compound, space group, system, method, remark, result, lab value
NaI, Fm-3m, -, PET-OMAD-S+D3(BJ) (machine-learned potential), -, mean atomic volume 30.5 Å^3/atom, volume 33.90 Å³/atom (diffraction)
orthorhombic ordered Mg₀.₅Cd₀.₅F₂, Cmmm, -, GW (G₀W₀@PBE), -, calculated minimum vertical band gap 7.847 eV, -
orthorhombic ordered W₀.₅Mo₀.₅O₃, Cmcm, -3% biaxial strain in the (001) plane, GGA-PBEsol, doubtful, nearest-neighbor distance averaged over all atoms 1.792 Å; shortest Mo–X distance (X in the first shell) 1.713 Å, -
orthorhombic Ni-In-Sn compound Ni₃In₃Sn₂, Pmm2, -, GGA-PBEsol, -, formation energy from the elements 0.03 eV per atom, -